Simulation summary

crystal; space group; system; functional; energy of formation [eV per atom]; lab value
6H-SrIrO3; -; -; r2SCAN; -1.81; -
orthorhombic CaRh2B2; Fddd, orthorhombic; -; PBE; -0.61; -
LuNiO3; Pnma; -; PBE; -2.14; -
monoclinic Ba7O4I6; C2/m, monoclinic; -; r2SCAN+rVV10; -2.40; -
WIr2B3; R32; -; r2SCAN; -0.21; -
LiTbO2; P1; -; r2SCAN; -3.13; -
tetragonal Na2MnSnP; P4/nmm, tetragonal; -; r2SCAN; -0.48; -
tetragonal Ag3I2Br; I4/mmm, tetragonal; -; r2SCAN+rVV10; -0.31; -
rhombohedral Mg2HgF6; R3, rhombohedral; -; HSE06; -2.90; -
triclinic Cs3NiO2(O2)2; P-1, triclinic; -; r2SCAN+U; -1.11; -
Zr2In; P63/mmc; -; r2SCAN; -0.34; -
pilsenite (Bi4Te3); R-3m; -; PBE; -0.18; -
Ba3SbI3; Pmmm; -; r2SCAN+rVV10; -1.83; -
trigonal Lu2ThO4F2; P-3m1, trigonal; -; r2SCAN; -4.12; -
tetragonal Ba2ZrSe4; I4/mmm, tetragonal; -; r2SCAN+rVV10; -2.05; -
monoclinic K3Mg2Cr2F12; C2/c, monoclinic; -; r2SCAN+U; -3.29; -
tetragonal ReAl; P4/nmm, tetragonal; non-spin-polarized; r2SCAN; -0.36; -
monoclinic Li2CuNi2O5; Cm, monoclinic; -; r2SCAN; -1.38; -
tetragonal FeSnSe2; P4/nmm, tetragonal; -; PBE; -0.31; -
CsW2O6; Imma; -; r2SCAN+U; -2.27; -
rhombohedral GaS; R-3m, rhombohedral; -; r2SCAN+rVV10; -0.77; GaS (P63/mmc): formation enthalpy = -46.4 kcal/mol (298 K, combustion calorimetry)
hexagonal CuMo2Te2I; P-6m2, hexagonal; -; r2SCAN; -0.23; -
tetragonal GdBi2O4I; P4/mmm, tetragonal; -; PBE; -1.88; -
tetragonal Cs2AsF5; I4mm, tetragonal; -; r2SCAN; -2.67; -
LaY2Ge6; P42/nmc; -; r2SCAN; -0.67; -
rhombohedral Ho2Ir5B2; R-3m, rhombohedral; -; PBE; -0.75; -
monoclinic BiScSe3; P2/m, monoclinic; -; r2SCAN+rVV10; -1.15; -
Sr2TiSnO6; Fm-3m; -; r2SCANh; -2.96; -
double perovskite Ca2FeOsO6; -; -; r2SCAN; -2.20; -
Tl2CdF4; P-3m1; -; r2SCAN+rVV10; -2.11; -
Sc2Sn; Pnma; -; r2SCAN; -0.63; -
orthorhombic LuNi; Pnma, orthorhombic; -; r2SCAN; -0.45; formation enthalpy = -95 kJ/mol (give or take 0.023, by high-temperature direct synthesis calorimetry)